Computed values

According to DFT (r2SCAN), the zirconium vanadium oxide ZrVO4 (space group P2/c, no. 13) (spins alternating (001) planes) has a largest spin moment on one atom of 0.959 μB and an energy relative to the ferromagnetic start of 0.51 meV per V atom. At the DFT (LDA) level, BNH5I (space group Cmc2_1, no. 36) shows a theoretical smallest direct gap of 4.303 eV. According to DFT (r2SCAN), RuMg6S6O2 (space group I4/mmm, no. 139) has a magnetic moment of 0.13 μB per atom. According to DFT (LDA), PbSrSSe (space group R3m, no. 160) has an elastic constant C13 of 44.39 GPa, an elastic constant C33 of 86.18 GPa, an elastic constant C44 of 48.48 GPa, a Poisson's ratio (Hill average) of 0.264, a longitudinal speed of sound in a polycrystal of 4.031 km/s and a transverse speed of sound in a polycrystal of 2.282 km/s. At the DFT (PBEsol) level, ZnCu2SiS2Se2 (space group Fmm2, no. 42) shows a formation energy of -0.48 eV per atom. According to hybrid DFT (HSE06), Ga2CuPSe2 (space group I-4m2, no. 119) (on the lattice of CuIn2PSe2) has a theoretical band gap of 0.56 eV. According to PET-OMAD-S (machine-learned potential), Hf6RhPb2 intermetallic (space group P-62m, no. 189) has a volume of 21.1 Å³ per atom. According to r2SCAN+rVV10, Ni2SiO4 spinel has a largest spin moment on one atom of 1.664 μB. Experimentally, Ni2SiO4 (Pnma) has an ordered moment of 2.08 μB (for Ni, 2 K, neutron powder diffraction). According to SevenNet-l3i5 (machine-learned potential), GdScCu4 intermetallic (space group P2_1/m, no. 11) has a formation energy of -0.24 eV per atom. At the SCAN+rVV10 level, Rb2TiWN4 (space group I-4) (+2% biaxial strain in the (001) plane, other dimensions held) shows a hole mass (harmonic mean over directions) of 0.682 m_e. At the HSE06+D3 level, N (space group R-3c, no. 167) (at 1 GPa) (remark: doubtful: the pseudopotential, basis or grid may have caused an error) shows a lattice constant a of 8.993 Å, a density of 1.292 g/cm³ and a change in volume of -14.40 %. In experiments on N2 (cubic, Pa-3) at ambient pressure, the density is 1.03 g/cm³. At the hybrid DFT (HSE06) level, Pb2GeS4 (space group P2_1/m, no. 11) shows a density of 5.659 g/cm³, a mean distance to the nearest neighbour of 2.382 Å, a lattice constant a of 6.805 Å, a lattice constant b of 6.628 Å, a lattice constant c of 8.415 Å and a β of the conventional cell of 107.9 °. According to DFT (r2SCAN), Cd2HgZnS4 (space group Cm) has a formation energy of -0.68 eV per atom. At the hybrid DFT (HSE06) level, A15 V3Pb (space group Pm-3n) shows a lowest optical phonon at the zone centre (negative if imaginary) of 63.97 cm⁻¹. According to DFT (r2SCAN), MnFeNi4 intermetallic (space group Pmmm, no. 47) (remark: doubtful: it includes the strain energy of another functional's geometry) has a formation energy of -0.05 eV per atom. At the rVV10 level, HfFeAl5 intermetallic (space group P4/mmm, no. 123) (-3.6% biaxial strain in the (110) plane, other dimensions held) shows a theoretical band gap of 0.00 eV.